crystal; symmetry; case; method; computed band gap [eV]; measured
SnBiSbS4; R3m; -; rVV10; 0.44; -
D03 Ti3Nb; -; -; DFT-PBE; 0.00; Ti3Nb (phase not stated): band gap = 0 eV (a metal, no gap)
Ti2ZnSi (110) surface; Pmmm; 4.5 Å thick film; DFT-PBEsol; 0.00; -
PdAu; -; slab model of the (001) surface, around 12 Å thick, {111} surface in the parent cubic setting, substitutional Ni on the outermost Pd sites; WC; 0.00; -
GeHf3Si2N8; Pm; -; HSE03; 3.08; -
ZrOSe; P4/nmm; (100) surface, 9.1 Å film; DFT-PBEsol; 1.02; -
SrCl2; -; (010) film, about 13 Å thick; hybrid DFT (HSE06); 6.42; -
CdI2-type hafnium disulphide; -; two-dimensional (2D) nanosheet, layer count 1; DFT (LDA); 1.07; bulk HfS2 (1T octahedral layered, P-3m1): band gap = 1.96 eV
wurtzite CuCl; P63mc; (10-10) surface, 10.0 Å film; DFT-PBE; 1.28; bulk CuCl (zincblende, F-43m): band gap = 3.4 eV
AgAsO2; C2; -; PBE0@PBE; 4.31; -
CuPt-ordered In2AsSb; R3m; (11-20) surface, 6.7 Å film; DFT-PBEsol; 0.21; InAs0.50Sb0.50 (alloy, zinc blende, F-43m): band gap = 0.11 eV (film, 5 K, magneto-infrared transmission)
carbon (110) surface; Fd-3m; d_slab = 3.8 Å, hydrogen termination; HSE06@PBE; 3.58; bulk C (diamond, Fd-3m): band gap = 5.47 eV
In2Ga3As4Sb (010) surface; Cm; 4.2 Å thick film; revTPSS; 1.51; -
MgZn3S3Se; Cm; -; PBE+D3; 2.27; -
scheelite-type yttrium orthoarsenate (001) surface; -; 5.6 Å thick film; HSE06@PBE; 5.81; -
Na2Ag3Cl5; C2/m; -; HSEsol; 3.09; -